DFT results

Calculations on C8H8BrNO4S [P-1] with r²SCAN+rVV10 yield an average volume per atom of 10 Å3/atom. Measurements on it find a volume of 11.20 Å³/atom (296 K, diffraction).
Calculations on Sn5AsP4 [Immm] with DFT (r2SCAN) yield an average volume per atom of 22 Å3/atom.